First-principles data

formula, space group, case, functional, remark, result, observed
ZnGeO3, Amm2, +1% uniaxial deformation along [010], r²SCAN, -, lattice constant a 3.009 Å; lattice constant b 5.636 Å; lattice constant c 8.435 Å; density 4.319 g/cm³; mean distance to the nearest neighbour 1.804 Å; shortest distance from Zn to its first shell of neighbours 2.019 Å, -
TiCaLi2O4, I-42m, -, r2SCAN+SOC, -, computed smallest direct gap 4.977 eV, -
chalcopyrite TlCuTe2, -, (001)-plane biaxial strain: -1.5%, r²SCAN, -, lowest optical phonon at the zone centre (negative if imaginary) 37.19 cm⁻¹, -
SnSc4O8, C2/m, -, r²SCAN, -, energy of formation -3.3 eV/atom, -
HgPb2STe2, Imm2, -, HISS, -, computed band gap 0.0 eV, -
ε-InSe, -, pressurized to 6 GPa, rev-vdW-DF2, doubtful: two programs disagree under rev-vdW-DF2, mean lattice thermal conductivity at 300 K 5.455 W/(m K); lattice thermal conductivity across the c axis at 300 K 5.909 W/(m K); mean lattice thermal conductivity at 300 K with a single isotope of each element 5.530 W/(m K), "InSe (R3m) at ambient pressure: thermal conductivity = 8.5 W/(m K) (in the basal plane, 295 K, beam-offset time-domain thermoreflectance); InSe (γ, R3m) at ambient pressure: thermal conductivity = 8.5 W/(m K) (in the basal plane)"
LaPbO2Cl, I4mm, -, GGA-PBEsol, -, elastic Debye temperature 217.9 K, -
Rh2As, Fm-3m, -, LDA, -, volume 15 Å³/atom, -